Calculated properties

[LAK] Ga₄B₂As₃Sb₃ in P3m1, trigonal (remark: doubtful: it includes the strain energy of another functional's geometry): formation energy from the elements = 0.11 eV per atom
[PET-OMAD-S (machine-learned potential)] CuSn2 in Pnma: formation energy from the elements = -0.01 eV per atom
[SCAN] Ni-Ti compound NiTi in P31m, trigonal (remark: doubtful: it includes the strain energy of another functional's geometry): formation energy from the elements = -0.44 eV per atom [expt.: NiTi (phase not stated): formation enthalpy -66.53 kJ/mol (298 K)]
[DFT-PBEsol] tantalum tungsten molybdenum silicide TaW₂Mo₂Si₁₀ in I4/mmm, tetragonal: formation energy from the elements = -0.52 eV per atom
[DFT-HSE06] Rb₂VF₂Cl₄ in C2/m, monoclinic: formation energy from the elements = -2.25 eV per atom
[DFT (LDA)] Sc-Ir-Bi compound ScIrBi in F-43m, cubic: formation energy from the elements = -0.54 eV per atom
[DFT-PBEsol] Sc₃GeS₂ in Immm, orthorhombic: formation energy from the elements = -1.66 eV per atom
[rVV10] Ga₈Te₃Se₅ in Cm, monoclinic, 2D sheet, 1 layer thick: formation energy from the elements = -0.38 eV per atom
[PET-OMat-S (machine-learned potential)] hafnium zirconium nitride Hf₅Zr₂N₂ in C2/m, monoclinic: formation energy from the elements = -0.81 eV per atom
[DFT-PBEsol] Cd₈SeTe₇ in Pmm2, orthorhombic: formation energy from the elements = -0.40 eV per atom
[DFT-PBEsol] ferroelectric LiTaO3 in R3c: formation energy from the elements = -2.79 eV per atom [expt.: formation enthalpy -1419.2 kJ/mol (hexagonal, 298 K)]
[DFT-HSE06] Mg-Bi compound Mg₅Bi in P-62m, hexagonal (remark: doubtful: it includes the strain energy of another functional's geometry): formation energy from the elements = -0.03 eV per atom
[PET-OMat-S (machine-learned potential)] Sc₄Ni₆SiGe in P-3m1, trigonal: formation energy from the elements = -0.69 eV per atom
[DFT-HSE06] V-Rh-Pd compound V₅Rh₄Pd in P4/mmm, tetragonal: formation energy from the elements = -0.42 eV per atom
[BEEF-vdW] BaMgAsH in P4/nmm, tetragonal: formation energy from the elements = -0.84 eV per atom
[r²SCAN+SOC] CaPd2In7 in I4/mmm (remark: doubtful: it includes the strain energy of another functional's geometry): formation energy from the elements = -0.47 eV per atom
[DFT-PBEsol] CoPtCu2 in P4mm: formation energy from the elements = 0.00 eV per atom
[PET-OMat-S (machine-learned potential)] Fe5Sb2As2 in Imm2: formation energy from the elements = 0.03 eV per atom
[PET-MAD-S 1.6 (machine-learned potential)] tetragonal Cu₂CdGeSe₄: formation energy from the elements = -0.42 eV per atom
[PET-MAD-S 1.6 (machine-learned potential)] vanadium aluminum carbide V₂AlC in R3m, rhombohedral: formation energy from the elements = -0.59 eV per atom [expt.: V2AlC (P63/mmc): formation enthalpy -188 kJ/mol (give or take 0.037, at 298 K, from a reaction's equilibrium temperature)]
[AM05] Au-Cu-Ag compound Au₂CuAg₅ in I4/mmm, tetragonal (remark: doubtful: it includes the strain energy of another functional's geometry): formation energy from the elements = 0.00 eV per atom
[rVV10] Ag2WSe4 in I-42m, sheet, 1 layer: formation energy from the elements = -0.03 eV per atom
[DFT-r2SCAN] Ta-Ti-Ru compound TaTiRu₆ in Pmm2, orthorhombic: formation energy from the elements = -0.19 eV per atom
[DFT-PBEsol] La-Rh-Ni-Al compound LaRhNiAl₂ in P4/nmm, tetragonal: formation energy from the elements = -0.69 eV per atom
[r²SCAN+D3(BJ)] Ta3CSe3 in R-3: formation energy from the elements = -0.81 eV per atom
[DFT-HSE06] magnesium mercury sulfide MgHgS₂ in R-3m, rhombohedral: formation energy from the elements = -0.83 eV per atom
[BEEF-vdW] PtAgCu2 in R-3m (remark: doubtful: it includes the strain energy of another functional's geometry): formation energy from the elements = 0.01 eV per atom
[DFT-HSE06] Ca-Zn compound CaZn in R-3m, rhombohedral (remark: doubtful: it includes the strain energy of another functional's geometry): formation energy from the elements = -0.16 eV per atom
[DFT-r2SCAN] lanthanum yttrium aluminum oxide La₄Y₃AlO₁₂ in P-1, triclinic: formation energy from the elements = -3.73 eV per atom
[DFT-PBEsol] Rb2Be8AsP5 in P2/m: formation energy from the elements = -0.30 eV per atom
[DFT-HSE06] copper palladium oxide Cu₄PdO₈ in F-43m, cubic (remark: doubtful): formation energy from the elements = -0.04 eV per atom
[DFT-r2SCAN] SnPtS₂Se₂ in C2, monoclinic: formation energy from the elements = -0.19 eV per atom